Calculated properties

We ran LDA on a sheet of Bi2S3 (-1% biaxial strain in its plane) and found that its electron affinity is 5.39 eV.
We ran PBE on 3R-copper aluminum dioxide (+1.2% biaxial strain in the (0001) plane) and found that its energy relative to the unstrained cell is 2.704 meV/atom and its mean in-plane stress, positive in tension is 3.753 GPa.
When CaFeOS [Pmmm] is calculated with MACE-MPA-0 (machine-learned potential), the lowest optical phonon at the zone centre (negative if imaginary) is -180.8 cm⁻¹.
When 4H-SiC [P63mc] is calculated with non-SCC DFTB (tight binding), the energy relative to the R3m structure is 3.43 meV/atom.
When rhombohedral BiFeO3 [R3c] (+2.25% biaxial strain in the (0001) plane) is calculated with HSE06, the net magnetic moment is 0.00 μB/atom. Measurements on BiFeO3 (perovskite) find a saturation moment per atom of 0.01 μB (in a saturating field, 5 K, weak ferromagnetism of canted antiferromagnet, epitaxial film, SQUID magnetometry).
When tetragonal BaSrRuTiO<sub>6</sub> [P4<sub>2</sub>/mmc] is calculated with MACE-MPA-0 (machine-learned potential), the bulk modulus is 164 GPa.
When orthorhombic potassium tetrathioantimonate is calculated with MACE-MPA-0 (machine-learned potential), the volume is 31.3 Å³/atom. When it is measured, the volume is 29.12 Å³/atom (diffraction).
When Ge2As2Te5 [P-3m1] (-1% biaxial strain in the (0001) plane) is calculated with LDA, the energy relative to the unstrained cell is 1.666 meV/atom and the mean in-plane stress, positive in tension is -1.019 GPa.